First-principles data

## BeHg6Te7 in R3m
HISS results
calculated lowest direct band-gap energy E_dir: 0.518 eV
directionally averaged hole effective mass (harmonic mean): 0.103 mₑ

## KNaZn2P2 in P-3m1
r²SCAN results
electron band mass: 0.18 mₑ

## β1-divanadium hydride
PBEsol results
electron-phonon coupling constant λ: 0.600
electron mean free path at 300 K: 4.070 nm

## HfN6VW4 in P3m1, with the lattice vectors of HfTi4VN6
N12 results
DOS within ~0.4 eV of E_F: 0.539 states/eV per atom

## I6LuSb in C2
HSEsol results
calculated electronic band gap: 3.14 eV

## F6Li2MoNa in R-3, -1.5% axial strain in the [0001] direction
LC-ωPBE results
calculated electronic band gap: 10.75 eV

## NaBaYWO6 in F-43m
r²SCAN results
formation enthalpy: -2.97 eV/atom

## Mg3BN3 in P4/mmm, -1% biaxial strain in the (001) plane
r²SCAN results
remark: doubtful: two programs disagree under PBEsol
κ_L,c(300 K): 15.50 W/m-K

## MgSn2 in R32, with the lattice vectors of MgIn2
PBEsol results
remark: doubtful
DOS within ~0.2 eV of E_F: 0.470 states/eV per atom
c-axis Drude plasma frequency: 6.671 eV
ρλ product along [001]: 10.40 10⁻¹⁶ Ω m²

## Br4InK3 in I4/mmm
LDA results
bulk modulus B_0: 22 GPa

## Hg3S2Se in R3m
r²SCAN results
ρ: 7.583 g/cm³
mean nearest-neighbour (NN) spacing: 2.584 Å
length of lattice vector a: 4.249 Å
lattice parameter c: 62.59 Å
average distance from the Hg site to its 4 nearest neighbors: 2.605 Å

## Li3NbO4 in I4/mmm
HSE06 results
cell volume per atom: 8.9 Å³/atom
observed: Li3NbO4 (C2/m): volume 9.39 Å³/atom (20 K, diffraction)

## BrCa2ClH2O2 in P3m1
SevenNet-0 (machine-learned potential) results
C44: 13.26 GPa
Poisson's ratio from the Hill-averaged bulk and shear moduli: 0.312
longitudinal wave speed c_L in a polycrystal: 4.593 km s⁻¹
transverse elastic wave velocity in the polycrystal: 2.400 km s⁻¹
θ_D^el: 309.7 K

## Mg2BrI3 in Pm, -1.5% uniaxial strain along [010]
r2SCAN+D3(BJ) results
remark: without LO-TO splitting
highest phonon wavenumber at q = 0 (without LO–TO splitting): 277 cm-1

## Ge4SiSn5 in Imm2
PET-MAD-S 1.6 (machine-learned potential) results
cell volume per atom: 28.5 Å³/atom

## Ca2HgSe4Zn in R3m
evGW0@r2SCAN results
calculated lowest direct band-gap energy E_dir: 1.582 eV